## monoclinic HfTi2PdNi3P4 (space group Pm), at 8 GPa
r²SCAN results
density of states within about 0.4 eV of the Fermi level: 0.321 states/eV per atom

## tetragonal AuGaGeSe4 (space group I-4)
MACE-MPA-0 (machine-learned potential) results
shear modulus (Hill average): 15.44 GPa
Young's modulus (Hill average): 40.07 GPa
elastic constant C11: 45.89 GPa
elastic constant C12: 23.88 GPa
elastic constant C13: 27.76 GPa
elastic constant C33: 46.61 GPa

## CuHgInTe3 (space group Cm)
TASK results
remark: doubtful: the gap is so narrow that the bands may be inverted
mean electron effective mass: 0.04 electron masses

## orthorhombic HfRhPb (space group Pnma), on the lattice of HfRhGe
HSE06 results
density of states within about 0.4 eV of the Fermi level: 0.361 states/eV per atom

## TaNb3Pt8 (space group Immm)
LAK results
remark: doubtful: it includes the strain energy of another functional's geometry
formation energy: -0.76 eV per atom

## W7Ge (space group I4/mmm)
r²SCAN results
computed band gap: 0.00 eV

## HgInAs (space group C2/m), +2.4% uniaxial strain along [001]
HSE06 results
density of states within about 0.2 eV of the Fermi level: 0.316 states/eV per atom

## tetragonal MoRh6Sn (space group P4/mmm), +2% biaxial strain in the (001) plane, other dimensions held
r²SCAN results
density of states within about 0.2 eV of the Fermi level: 0.635 states/eV per atom
energy relative to the unstrained cell: 19.14 meV/atom
mean in-plane stress, positive in tension: 10.31 GPa

## tetragonal Yb2Sc2O (space group P4/mmm), at 8 GPa
PBEsol results
density of states within about 0.2 eV of the Fermi level: 1.110 states/eV per atom

## triclinic AgHg2GaSe2S2 (space group P1)
TM results
computed smallest direct gap: 0.146 eV

## hexagonal Ti3Al (trititanium aluminide) (space group P63/mmc)
r2SCAN+rVV10 results
formation energy: -0.31 eV per atom
observed: formation enthalpy -100 kJ/mol

## tetragonal Zr4AuCu (space group I422)
LDA results
density of states within about 0.2 eV of the Fermi level: 1.373 states/eV per atom

## Ge2N2O (space group Cmc21), +0.75% uniaxial strain along [100]
HSE06 results
longest distance from O to its first shell of neighbours: 1.754 Å
mean transverse strain: -0.135 %

## rhombohedral Ag2MnSeO6 (space group R3), spins parallel
WC+U results
net magnetic moment: 0.30 μB per atom

## SrCF (space group C2/m)
PBEsol results
lowest optical phonon at the zone centre (negative if imaginary): 78.23 cm⁻¹

## ZnAt2 (space group P63mc)
r2SCAN+rVV10 results
volume: 34.8 Å³ per atom

## trigonal Na2SrMnP2O8 (space group P-3m1)
r²SCAN results
net magnetic moment: 0.36 μB per atom

## monoclinic Y2Zr2O7 (yttrium zirconate) (space group C2/m)
optPBE-vdW results
remark: doubtful
hole mass (harmonic mean over directions): 1.805 m_e

## orthorhombic In4N2AsSb (space group Pmm2)
r²SCAN results
remark: without LO-TO splitting
highest zone-center phonon frequency: 431 cm⁻¹

## GaAlPAs (space group Pmm2)
MS2 results
volume: 21.7 Å³ per atom

## monoclinic MnNi8Cu2 (space group C2/m)
HSE06 results
density of states within about 0.4 eV of the Fermi level: 0.288 states/eV per atom
spin polarisation near the Fermi level: -24.93 %
largest spin moment on one atom: 3.920 μB

## rhombohedral Ga4AlInN6 (space group R3), -1% biaxial strain in the (11-20) plane
PBEsol results
energy relative to the unstrained cell: 2.734 meV/atom
mean in-plane stress, positive in tension: -3.607 GPa

## monoclinic Cu4LiAl (space group C2/m)
PET-OMAD-S (machine-learned potential) results
bulk modulus: 113 GPa

## Sr3PtIn3Sn2 (space group P-62m), +0.5% uniaxial strain along [0001]
r²SCAN results
lattice constant a: 7.808 Å
lattice constant c: 4.754 Å
density: 6.880 g/cm³
mean distance to the nearest neighbour: 3.060 Å
shortest distance from Pt to its first shell of neighbours: 2.976 Å
longest distance from Pt to its first shell of neighbours: 3.154 Å

## monoclinic HfTi7B4N4 (space group Cm)
PET-OMat-S (machine-learned potential) results
volume: 10.5 Å³ per atom

## monoclinic SnGeSSe (space group Pm)
rev-vdW-DF2 results
lattice constant a: 4.429 Å
lattice constant b: 3.939 Å
lattice constant c: 11.04 Å
density: 5.214 g/cm³
mean distance to the nearest neighbour: 2.601 Å
β of the conventional cell: 90.34 °

## rhombohedral As2S2Se (space group R3m), +1% biaxial strain in the (0001) plane, other dimensions held
PBEsol+D3 results
mean electron effective mass: 0.17 electron masses

## monoclinic tungsten diphosphide, +1.12% shear strain between [010] and [100]
r²SCAN results
density of states within about 0.2 eV of the Fermi level: 0.271 states/eV per atom
energy relative to the unstrained cell: 0.701 meV/atom
shear stress: 1.359 GPa

## tetragonal Ca6SnSiO2 (space group P4/mmm)
PBEsol results
elastic constant C44: 53.04 GPa
Poisson's ratio (Hill average): 0.177
longitudinal speed of sound in a polycrystal: 6.296 km/s
transverse speed of sound in a polycrystal: 3.943 km/s
elastic Debye temperature: 468.2 K

## cubic CoO (cobalt(II) oxide) (space group F-43m), spins tetrahedral
HSE06 results
largest spin moment on one atom: 2.336 μB
observed: CoO (NaCl type, Fm-3m): ordered moment 3.8 μB (for Co, extrapolated to 0 K)

## rhombohedral Sn2C11Si (space group R3m)
r²SCAN results
computed band gap: 0.00 eV

## tetragonal Rh4Zn3As (space group I4/mmm)
HSE06 results
computed band gap: 0.00 eV